Q: What does r2SCAN give for calcium manganese phosphide (CaMn<sub>2</sub>P<sub>2</sub>) (space group I4/mmm, No. 139) (-0.5% biaxial strain in the (001) plane)?
A: The density of states within about 0.2 eV of the Fermi level is 0.473 states/eV per atom, the spin polarisation near the Fermi level is -39.90 % and the largest spin moment on one atom is 1.567 μB.
When CaMn2P2 (P-3m1) is measured, the ordered moment is 4.2 μB (for Mn, give or take 0.5, at a low temperature, by neutron diffraction, on a single crystal).

Task: estimate the r2SCAN result for bismuth titanium fluoride (BiTiF<sub>6</sub>) (space group R-3, No. 148) (-0.75% uniaxial strain along [0001]).
Answer: density of states within about 0.2 eV of the Fermi level 0.653 states/eV per atom, spin polarisation near the Fermi level 100 %, largest spin moment on one atom 0.898 μB, energy relative to the unstrained cell -0.025 meV/atom and uniaxial stress, positive in tension -0.216 GPa